DFT results

Task: estimate the r2SCAN meta-GGA result for Zr2Se3 [C2/m].
Answer: ΔE_f -1.58 eV atom⁻¹

Task: estimate the r²SCAN+rVV10 result for ScSbO4 [Pnc2].
Answer: D_calc 5.54 g cm⁻³ and crystal binding energy relative to isolated atoms 5.69 eV atom⁻¹

Q: What does r2SCAN meta-GGA give for the (231) Zr2RhB6 surface [Pbam]?
A: The WF is 4.30 eV.

Task: estimate the HSEsol result for LuSc22MoSe24S24 [P1] (remark: the magnetic order is undecided).
Answer: magnetic moment 0.04 μB/atom

Task: estimate the r²SCAN+rVV10 result for Ta2O5 [Cmmm].
Answer: V/N 16.6 Å³/atom
In experiments on Ta2O5 (Pmmm), the volume is 12.73 Å³/atom (diffraction).

Task: estimate the HSE06 hybrid DFT result for Mg7TiO9 [P312].
Answer: D_calc 3.65 g cm⁻³

Q: What does r²SCAN+U give for Mg3MnO4 [Cmmm]?
A: The D_calc is 4.08 g cm⁻³ and the E_hull (compound itself excluded from the hull) is 21 meV atom⁻¹.

Q: What does r²SCAN+U give for the (012) Ca2MnSnO6 surface [P21/c]?
A: The surface energy σ is 1.61 J/m².

Task: estimate the r2SCAN meta-GGA result for Tm2Pt [Pnma].
Answer: D_calc 12.53 g cm⁻³ and DOS(E_F) 0.81 per eV per atom

Q: What does r2SCAN meta-GGA give for Zr6Sn2C [P21/c]?
A: The V/N is 21.4 Å³/atom.

Q: What does r2SCAN meta-GGA give for the (051) surface of HfTa2Ir2CuInSn2 [Imm2] (remark: may be polar)?
A: The surface energy σ is 2.04 J/m².

Q: What does r²SCAN+rVV10 give for the (012) Co2GeSe surface [Pmn21]?
A: The surface energy σ is 1.21 J/m².

Task: estimate the r2SCAN meta-GGA result for LaRu [Cmcm].
Answer: B_0 67 GPa

Task: estimate the r2SCAN meta-GGA result for ordered CaHf0.5Ti0.5O3 [R3].
Answer: ΔE_f -3.52 eV atom⁻¹

Task: estimate the r2SCAN meta-GGA result for ZnGeSe3 [P2221].
Answer: V/N 25.3 Å³/atom

Q: What does HSE06 hybrid DFT give for Ag5Hg2In5(SO4)12 [P2]?
A: The computed band gap is 3.18 eV.